vdW-DF3-opt1 gives hexagonal NbTe [P6$_{3}$/mmc, #194] a volume of 21.4 Å^3/atom.

r2SCAN+rVV10 gives monoclinic Hf$_{3}$PtS$_{4}$Te$_{4}$ [P2/m, #10] a volume of 26.6 Å^3/atom.

GGA-PBEsol predicts that monoclinic Au$_{8}$AgSn$_{2}$ [C2/m, #12] has a volume of 18.3 Å^3/atom.

PET-OMAD-S (machine-learned potential) predicts that monoclinic La$_{4}$FeCuCo$_{2}$Ge$_{8}$ [Cm, #8] (ε$_{biax}$ = -3% in the (001) plane) has a volume of 18.3 Å^3/atom.

r2SCAN+D3(BJ) gives orthorhombic NbV$_{2}$Sb [Ama2, #40] a volume of 15.8 Å^3/atom.

LDA gives SnSi6C3Ge4 [Cm] a volume of 15.8 Å^3/atom.

PET-OMat-S (machine-learned potential) gives tetragonal Ba$_{3}$Sc$_{2}$Cr$_{2}$As$_{2}$O$_{5}$ [I4/mmm, #139] (ε$_{biax}$ = -2% in the (100) plane) a volume of 17.7 Å^3/atom.

EAM (force field) gives tetragonal Pd$_{9}$Ni$_{2}$Au [P4/mmm, #123] (external pressure of 3 GPa) a volume of 14.2 Å^3/atom.

r²SCAN gives rhombohedral SrLa$_{2}$PbO$_{6}$ [R$\bar{3}$, #148] a volume of 16.7 Å^3/atom.

HSE gives tetragonal YPd$_{5}$Al$_{4}$ [P4/mmm, #123] (+0.75% strain applied along the [100] axis) a volume of 15.5 Å^3/atom.

GGA-PBEsol predicts that tetragonal GeTiO$_{3}$ [P4mm, #99] (external pressure of 16 GPa) has a volume of 10.7 Å^3/atom.

r²SCAN predicts that tetragonal perovskite SrSnO$_{3}$ (-3.6% strain applied along the [110] axis) has a volume of 13.1 Å^3/atom. Experimentally, unstrained SrSnO3 (Pnma) has a volume of 13.13 Å³/atom (diffraction).

GGA-PBEsol predicts that monoclinic MoAu$_{4}$ [C2/m, #12] (ε$_{biax}$ = -1% in the (010) plane) has a volume of 16.6 Å^3/atom.

GGA-PBEsol predicts that monoclinic Ti$_{5}$Co$_{2}$ [C2/c, #15] has a volume of 14.8 Å^3/atom.

rev-vdW-DF2 gives trigonal SiP$_{2}$O$_{6}$F$_{2}$ [P$\bar{3}$, #147] a volume of 11.5 Å^3/atom.

r²SCAN predicts that BaLi4Sb2 [R-3m] has a volume of 24.8 Å^3/atom.

GGA-PBEsol predicts that rhombohedral Sn$_{4}$Ge$_{5}$Si$_{5}$ [R3m, #160] (ε$_{biax}$ = -2% in the (0001) plane) has a volume of 24.2 Å^3/atom.

GGA-PBEsol predicts that tetragonal Cs$_{2}$Sr$_{2}$PAs [P4mm, #99] has a volume of 38.7 Å^3/atom.

PET-OMat-S (machine-learned potential) gives ZrNi4Au4 [I4/mmm] a volume of 15.1 Å^3/atom.

rMS-RPBEl gives rhombohedral Hg$_{2}$Li$_{2}$SrP$_{2}$ [R$\bar{3}$m, #166] a volume of 21.3 Å^3/atom.

PET-OMat-S (machine-learned potential) predicts that Ti2Rh [I4/mmm] has a volume of 15.4 Å^3/atom.

r²SCAN gives tetragonal Ta$_{8}$BP$_{3}$ [P422, #89] a volume of 15.0 Å^3/atom.

r²SCAN gives monoclinic Cr$_{2}$W$_{5}$ [C2/m, #12] (ε$_{biax}$ = -1.2% in the (010) plane) a volume of 14.5 Å^3/atom.

CHGNet 0.3.0 (machine-learned potential) predicts that anticotunnite Mg$_{2}$Ge (ε$_{biax}$ = +1.6% in the (001) plane) has a volume of 20.8 Å^3/atom.

PET-MAD-S 1.6 (machine-learned potential) predicts that orthorhombic Cd$_{2}$ZnSSe$_{2}$ [Cmc2$_{1}$, #36] has a volume of 25.4 Å^3/atom.

PET-OMAD-S (machine-learned potential) gives cubic MoIr [Pm$\bar{3}$m, #221] a volume of 15.0 Å^3/atom. Experimentally, MoIr (Pmma) has a volume of 14.64 Å³/atom (diffraction).

PET-OMat-S (machine-learned potential) gives orthorhombic Cu$_{5}$NiAl$_{6}$ [Cmmm, #65] a volume of 13.0 Å^3/atom.

GGA-PBEsol gives tetragonal Fe$_{4}$Co$_{3}$ [I4/mmm, #139] a volume of 11.0 Å^3/atom.

rMS-RPBEl predicts that CuPt-ordered In$_{2}$AsSb (external pressure of 2 GPa) has a volume of 31.1 Å^3/atom.

HSE predicts that GaAl7P2As6 [Pm] (-2% biaxial strain in the (100) plane) has a volume of 21.7 Å^3/atom.

PET-OMat-S (machine-learned potential) gives monoclinic Ag$_{2}$HfS$_{2}$Se [C2/m, #12] (+1% strain applied along the [010] axis) a volume of 23.8 Å^3/atom.

LDA predicts that ZnK2CdF6 [P4/mmm] (at 3 GPa) has a volume of 13.8 Å^3/atom.